{"formula": "La8Pt3Au3", "sg": "R32", "xc": "DFT (r2SCAN)", "spin polarisation of the current, negative for the minority spin [%]": 0.0, "lowest plasma frequency of any direction [eV]": 1.77, "highest plasma frequency of any direction [eV]": 2.11, "resistivity times mean free path [10⁻¹⁶ Ω m²]": 28.9, "resistivity times mean free path, along the best axis [10⁻¹⁶ Ω m²]": 24.3, "resistivity times mean free path, along the worst axis [10⁻¹⁶ Ω m²]": 31.9}
{"formula": "PbPd2Rb2Sn", "sg": "Pm", "xc": "phonons alone in r2SCAN, at 300 K", "mean free path of electrons at 300 K in r2SCAN [nm]": 6.6}
{"formula": "lithium boron nitride", "sg": "P4_2/mnm", "xc": "DFT (r2SCAN)", "net moment [μB per atom]": 0.00}
{"formula": "KCaCl3", "sg": "Pm-3m", "xc": "r2SCAN+rVV10", "density [g/cm³]": 2.05, "energy above competing phases [meV/atom]": 67, "cohesive energy [eV/atom]": 3.98, "lab value": "KCaCl3 (chlorocalcite (orthorhombic), Pnma): density = 2.16 g/cm³"}
{"formula": "PtSiZr", "sg": "F-43m", "xc": "PBEsol, at 300 K with vibrations", "volume at 300 K with vibrations by PBEsol [Å³ per atom]": 18.77, "lab value": "PtSiZr (Pnma): volume = 16.17 Å³/atom (295 K, diffraction)"}
{"formula": "VO2F", "sg": "P1", "xc": "hybrid DFT (HSE06)", "computed band gap [eV]": 3.16}
{"formula": "Cs2Nb3O12Re", "sg": "Cm", "case": "spin polarization neglected", "xc": "DFT (r2SCAN)", "volume [Å³ per atom]": 15.9}
{"formula": "AgLi3S2", "sg": "Ibam", "xc": "hybrid DFT (HSE06)", "computed band gap [eV]": 3.13}
{"formula": "AuFSrTe", "sg": "P4/nmm", "xc": "r2SCAN+rVV10 with independent particles and HSE06's gap, where absorption reaches 1 per μm", "photon energy at which absorption reaches 1 per μm [eV]": 1.56}
{"formula": "Se4SiTi", "sg": "C2/m", "xc": "r2SCAN+rVV10", "static permittivity": 19.3}
{"formula": "Li2O6TiW", "sg": "Pnn2", "xc": "DFT (r2SCAN)", "energy of formation [eV per atom]": -2.65}
{"formula": "Ge6Ir2Pt2S7", "sg": "Cmc2_1", "xc": "hybrid DFT (HSE06)", "computed least direct gap [eV]": 1.94}
{"formula": "Ca3Cd2In", "sg": "P4/mmm", "xc": "DFT (PBEsol)", "resistivity at 300 K [μΩ cm]": 17.9}
{"formula": "TiOCl", "sg": "Pmmn", "xc": "DFT (r2SCAN)", "net moment [μB per atom]": 0.00}
{"formula": "Ca3K9Rh4Si4", "sg": "Fmmm", "xc": "DFT (r2SCAN)", "net moment [μB per atom]": 0.00}
{"formula": "Ba5H2I4S2", "sg": "Cmcm", "xc": "DFT (r2SCAN)", "density [g/cm³]": 4.39, "energy above competing phases [meV/atom]": 141, "cohesive energy [eV/atom]": 3.74}